crystal; space group; system; method; remark; result; experiment
InScSi₂O₇; No. 5; -; HSEsol; doubtful: it includes the strain energy of another functional's geometry; energy of mixing from In2Si2O7 and Sc2Si2O7 in the C2/m structure 3.979 meV/atom; -
monoclinic zirconia; No. 14; (010) facet, 7.8 Å film; WC; doubtful: it includes the strain energy of another functional's geometry; surface energy 2.62 J/m²; ZrO2 (monoclinic, P21/c): mean surface energy 3.4 J/m² (surface enthalpy, anhydrous surface, averaged over facets, calorimetry on nanoparticles)
Tl₉ScYLa; No. 156; -; WC; doubtful: it includes the strain energy of another functional's geometry; energy of mixing from La2ScTl9 and Y2ScTl9 in the P-3m1 structure 0.183 meV/atom; -
YPtBi (yttrium platinum bismuthide); No. 216; neutral vacancy on the Y sublattice, 24-atom cell; r²SCAN+rVV10; -; computed gap between filled and empty levels 0.000 eV; -
WMoS4; -; sheet; PBE; -; ionization energy 5.70 eV; -
B₃NP₂; No. 44; -; LAK; -; "computed widest gap near the Fermi level 1.165 eV; computed gap between filled and empty levels 1.165 eV"; -
GaBAs2; R3m; (11-20) surface, 5.5 Å film; RPBE; doubtful: it includes the strain energy of another functional's geometry; surface energy 0.40 J/m²; -
Zr₂CN; No. 164; Cl substitutional on C (site 2 of 2), 1 in 9; PBE; -; "lattice constant a 3.319 Å; lattice constant c 16.21 Å; mean distance from the doped site to its 6 nearest neighbours 2.568 Å; change in volume per atom 2.098 %"; -
AuMn; Pm-3m; neutral Mn-on-Au antisite, 32-atom cell, Au-rich; SevenNet-l3i5 (machine-learned potential); -; formation energy 0.96 eV; -
ordered Si₀.₅Ge₀.₅; No. 36; -; Tersoff (force field); -; "highest zone-centre vibration of the computed cell 446.5 cm⁻¹; energy of mixing from Ge and Si in the P63/mmc structure 8.963 meV/atom"; -
ordered Sn₀.₂₅Si₀.₂₅Ge₀.₅; No. 156; -; LDA; -; "lattice constant a 4.082 Å; lattice constant c 6.738 Å"; -
WP; I41md; -; PBEsol; -; volume 14.3 Å³ per atom; WP (Pnma): volume 14.39 Å³/atom (diffraction)